Computed values

| Compound | Space group | System | Method | Remark | Result | experiment |
|---|---|---|---|---|---|---|
| Rh4CuAl3 | Pmmm, no. 47 | P = 4.5 GPa | r²SCAN | - | lattice constant a 2.951 angstrom; unit cell dimension b 4.166 angstrom; lattice constant c 8.333 angstrom; crystallographic density D_x 9.015 g cm⁻³; ⟨d_NN⟩ 2.526 angstrom; shortest Rh nearest-neighbour distance 2.515 angstrom | - |
| La2Cr2CSi2 | I4/mmm, no. 139 | P = 6 GPa | r²SCAN | - | lattice constant a 3.961 angstrom; lattice constant c 15.22 angstrom; crystallographic density D_x 6.258 g cm⁻³; ⟨d_NN⟩ 2.278 angstrom; shortest La nearest-neighbour distance 2.541 angstrom; maximum first-shell bond length around lanthanum 2.541 angstrom | - |
| BeCdPb2As4 | I-4, no. 82 | ε_[110] = -1.2%, uniaxial | r²SCAN | - | lattice constant a 5.894 angstrom; lattice constant c 12.15 angstrom; crystallographic density D_x 6.575 g cm⁻³; ⟨d_NN⟩ 2.433 angstrom; shortest Cd nearest-neighbour distance 2.629 angstrom; maximum first-shell bond length around cadmium 2.632 angstrom | - |
| In2Se5 | Cc, no. 9 | ε_[100] = -1%, uniaxial | r2SCAN+D3(BJ) | - | lattice constant a 4.055 angstrom; unit cell dimension b 15.58 angstrom; lattice constant c 12.29 angstrom; crystallographic density D_x 5.355 g cm⁻³; ⟨d_NN⟩ 2.497 angstrom; shortest In nearest-neighbour distance 2.545 angstrom | - |
| MnPd | P4/mmm, no. 123 | - | PBEsol | not the ground state; doubtful | lattice constant a 2.902 angstrom; lattice constant c 3.424 angstrom; maximum first-shell bond length around manganese 2.902 angstrom | a = 2.877, c = 3.585 Å (diffraction) |
| rutile MgF2 | P42/mnm | -3% biaxial strain in the (001) plane | r²SCAN | - | lattice constant a 4.467 angstrom; lattice constant c 3.099 angstrom; crystallographic density D_x 3.346 g cm⁻³; ⟨d_NN⟩ 1.920 angstrom; shortest Mg nearest-neighbour distance 1.920 angstrom; maximum first-shell bond length around magnesium 1.984 angstrom | unstrained MgF2 (sellaite, P42/mnm): density 3.148 g/cm³; unstrained MgF2 (tetragonal, P42/mnm): a = 4.621 Å |
| CaGe2O5 | P-1 | -2.25% biaxial strain in the (001) plane | HSE06 | - | lattice constant a 5.333 angstrom; unit cell dimension b 5.396 angstrom; lattice constant c 6.929 angstrom; crystallographic density D_x 4.971 g cm⁻³; ⟨d_NN⟩ 1.825 angstrom; shortest O nearest-neighbour distance 1.734 angstrom | CaGe2O5 (P-1): c = 6.862 Å (powder X-ray diffraction, on the paper's own axes); unstrained CaGe2O5 (phase not stated): density 4.86 g/cm³ |
| Bi2Se3O10 | C2/c, no. 15 | - | r²SCAN | - | lattice constant a 15.96 angstrom; unit cell dimension b 7.554 angstrom; lattice constant c 8.079 angstrom; crystallographic density D_x 6.029 g cm⁻³; ⟨d_NN⟩ 1.767 angstrom; lattice angle β of the conventional cell 112.8 deg | b = 7.438 Å (single crystal, 173 K, single-crystal X-ray diffraction, on the paper's own axes) |
| HfPt2Se4Te2 | Cm | +1% biaxial strain in the (001) plane | r2SCAN+D3(BJ) | - | lattice constant a 19.28 angstrom; unit cell dimension b 3.843 angstrom; lattice constant c 5.968 angstrom; crystallographic density D_x 8.561 g cm⁻³; ⟨d_NN⟩ 2.588 angstrom; shortest Te nearest-neighbour distance 2.632 angstrom | - |
| Ir8Ni3 | C2/m | at 7.5 GPa | r²SCAN | - | lattice constant a 8.391 angstrom; unit cell dimension b 3.711 angstrom; lattice constant c 9.554 angstrom; crystallographic density D_x 19.77 g cm⁻³; ⟨d_NN⟩ 2.622 angstrom; shortest Ir nearest-neighbour distance 2.611 angstrom | - |
| FeNi2B | Pnma, no. 62 | (001) plane strained biaxially by +0.5% | PBEsol | - | lattice constant a 5.255 angstrom; unit cell dimension b 6.605 angstrom; lattice constant c 4.303 angstrom; crystallographic density D_x 8.184 g cm⁻³; ⟨d_NN⟩ 2.026 angstrom; shortest Ni nearest-neighbour distance 2.014 angstrom | - |
| HfS3 (hafnium trisulfide) | P2_1/m, no. 11 | - | HSE06+D3 | - | lattice constant a 5.079 angstrom; unit cell dimension b 3.577 angstrom; lattice constant c 9.124 angstrom; crystallographic density D_x 5.542 g cm⁻³; ⟨d_NN⟩ 2.312 angstrom; lattice angle β of the conventional cell 96.83 deg | a = 5.092, b = 3.595, c = 8.967 Å (diffraction, on the paper's own axes), density 5.7 g/cm³ |
| corundum-type titanium(III) oxide | R-3c, no. 167 | - | r²SCAN | - | lattice constant a 5.103 angstrom; lattice constant c 13.80 angstrom; crystallographic density D_x 4.601 g cm⁻³; ⟨d_NN⟩ 2.015 angstrom; shortest O nearest-neighbour distance 2.015 angstrom; maximum first-shell bond length around oxygen 2.067 angstrom | a = 5.157, c = 13.61 Å (corundum, 296 K, X-ray diffraction), density 4.56 g/cm³ |
| Ba2Co2Rh2As3P | C2, no. 5 | P = 4.5 GPa | r²SCAN | - | lattice constant a 5.479 angstrom; unit cell dimension b 12.72 angstrom; lattice constant c 5.478 angstrom; crystallographic density D_x 7.426 g cm⁻³; ⟨d_NN⟩ 2.484 angstrom; average nearest-neighbor distance at the 4-coordinate Co site 2.342 angstrom | - |
| RuAl2 | Fddd | +3.6% uniaxial strain along [010] | HSE06 | - | lattice constant a 4.667 angstrom; unit cell dimension b 8.253 angstrom; lattice constant c 8.695 angstrom; crystallographic density D_x 6.151 g cm⁻³; ⟨d_NN⟩ 2.552 angstrom; shortest Ru nearest-neighbour distance 2.552 angstrom | RuAl2 (Fddd): a = 4.716, b = 8.011, c = 8.788 Å (powder, X-ray Rietveld refinement, on the paper's own axes); unstrained RuAl2 (Fddd): density 6.206 g/cm³ (X-ray) |
| Ba2Au6SiGe | P4mm, no. 99 | - | r²SCAN | - | lattice constant a 6.599 angstrom; lattice constant c 5.324 angstrom; crystallographic density D_x 11.15 g cm⁻³; ⟨d_NN⟩ 2.672 angstrom; shortest Si nearest-neighbour distance 2.429 angstrom; maximum first-shell bond length around silicon 2.502 angstrom | - |
| Ba2SmMnS5 | Cmc2_1, no. 36 | - | PBE | - | lattice constant a 4.160 angstrom; unit cell dimension b 18.09 angstrom; lattice constant c 12.99 angstrom | - |
| SrCuTeO6 | P-31c, no. 163 | - | r²SCAN | - | lattice constant a 5.101 angstrom; lattice constant c 10.82 angstrom; crystallographic density D_x 5.101 g cm⁻³; ⟨d_NN⟩ 1.990 angstrom; shortest Te nearest-neighbour distance 1.920 angstrom; maximum first-shell bond length around tellurium 1.920 angstrom | - |
| Ni5Cu3In4 | P3m1, no. 156 | P = 8 GPa | r²SCAN | - | lattice constant a 4.194 angstrom; lattice constant c 10.44 angstrom; crystallographic density D_x 9.855 g cm⁻³; ⟨d_NN⟩ 2.537 angstrom; shortest Cu nearest-neighbour distance 2.485 angstrom; maximum first-shell bond length around copper 3.012 angstrom | - |
| chalcopyrite silver aluminum selenide | - | (001) plane strained biaxially by -1% | HSE06 | - | lattice constant a 5.947 angstrom; lattice constant c 11.12 angstrom; crystallographic density D_x 4.944 g cm⁻³; ⟨d_NN⟩ 2.461 angstrom; shortest Ag nearest-neighbour distance 2.661 angstrom; maximum first-shell bond length around silver 2.661 angstrom | unstrained AgAlSe2 (chalcopyrite, I-42d): a = 5.968, c = 10.77 Å (298 K), density 5.07 g/cm³ (X-ray) |
| Sc6TeS4 | C2/m, no. 12 | - | r²SCAN | - | lattice constant a 6.313 angstrom; unit cell dimension b 11.55 angstrom; lattice constant c 6.358 angstrom; crystallographic density D_x 3.978 g cm⁻³; ⟨d_NN⟩ 2.595 angstrom; lattice angle β of the conventional cell 108.8 deg | - |
| MgZnSe2 | P-6m2 | +1% uniaxial strain along [0001] | PBEsol | - | lattice constant a 4.344 angstrom; lattice constant c 5.704 angstrom; crystallographic density D_x 4.412 g cm⁻³; ⟨d_NN⟩ 2.508 angstrom; shortest Mg nearest-neighbour distance 2.508 angstrom; maximum first-shell bond length around magnesium 2.852 angstrom | - |
| LaNiRuSn2 | P4/nmm, no. 129 | - | r²SCAN | - | lattice constant a 4.553 angstrom; lattice constant c 10.15 angstrom; crystallographic density D_x 8.462 g cm⁻³; ⟨d_NN⟩ 2.718 angstrom | - |
| Sr3Zn | P4/mmm, no. 123 | (001) plane strained biaxially by +3% | r²SCAN | - | lattice constant a 4.122 angstrom; lattice constant c 10.17 angstrom; crystallographic density D_x 3.154 g cm⁻³; ⟨d_NN⟩ 3.609 angstrom; shortest Zn nearest-neighbour distance 3.438 angstrom; maximum first-shell bond length around zinc 3.438 angstrom | - |
| XeF4 | I4/m | at 4 GPa | r2SCAN+D3(BJ) | - | lattice constant a 5.266 angstrom; lattice constant c 4.857 angstrom; crystallographic density D_x 5.111 g cm⁻³; ⟨d_NN⟩ 1.960 angstrom | XeF4 (solid, P21/c) at ambient pressure: density 4.04 g/cm³ (298 K) |
| Y3P2Bi | P-3m1 | at 1 GPa | r²SCAN | - | lattice constant a 4.102 angstrom; lattice constant c 20.71 angstrom; crystallographic density D_x 5.918 g cm⁻³; ⟨d_NN⟩ 2.880 angstrom; shortest P nearest-neighbour distance 2.819 angstrom; maximum first-shell bond length around phosphorus 2.878 angstrom | - |
| YCu2Sn2 | P4/nmm, no. 129 | (001) plane strained biaxially by +2% | r²SCAN | - | lattice constant a 4.428 angstrom; lattice constant c 10.51 angstrom; crystallographic density D_x 7.304 g cm⁻³; ⟨d_NN⟩ 2.701 angstrom; shortest Sn nearest-neighbour distance 2.482 angstrom; maximum first-shell bond length around tin 2.638 angstrom | - |
| Mg2ZrPbO6 | R3 | +1% biaxial strain in the (0001) plane | HSE06 | - | lattice constant a 5.376 angstrom; lattice constant c 14.19 angstrom; crystallographic density D_x 6.214 g cm⁻³; ⟨d_NN⟩ 2.061 angstrom; shortest Mg nearest-neighbour distance 2.060 angstrom; maximum first-shell bond length around magnesium 2.204 angstrom | - |
| Hf2TiPd2Ni2Sb4 | Pm, no. 6 | P = 4 GPa | r²SCAN | - | lattice constant a 6.669 angstrom; unit cell dimension b 4.041 angstrom; lattice constant c 7.558 angstrom; crystallographic density D_x 9.963 g cm⁻³; ⟨d_NN⟩ 2.580 angstrom; shortest Sb nearest-neighbour distance 2.498 angstrom | - |
| Mn2Cl2BrI | R3m | - | r2SCAN+rVV10 | - | lattice constant a 3.849 angstrom; lattice constant c 36.80 angstrom; crystallographic density D_x 4.089 g cm⁻³; ⟨d_NN⟩ 2.639 angstrom; shortest I nearest-neighbour distance 2.850 angstrom; maximum first-shell bond length around iodine 2.850 angstrom | - |
| Zr6FeGaSn | P-6, no. 174 | (0001) plane strained biaxially by -2% | r²SCAN | - | lattice constant a 7.788 angstrom; lattice constant c 3.472 angstrom; crystallographic density D_x 7.208 g cm⁻³; ⟨d_NN⟩ 2.754 angstrom; shortest Sn nearest-neighbour distance 3.013 angstrom; maximum first-shell bond length around tin 3.472 angstrom | - |
| Ba2VO4 | I4/mmm, no. 139 | - | PBEsol | - | lattice constant a 3.904 angstrom; lattice constant c 13.23 angstrom; crystallographic density D_x 6.417 g cm⁻³; ⟨d_NN⟩ 2.175 angstrom | - |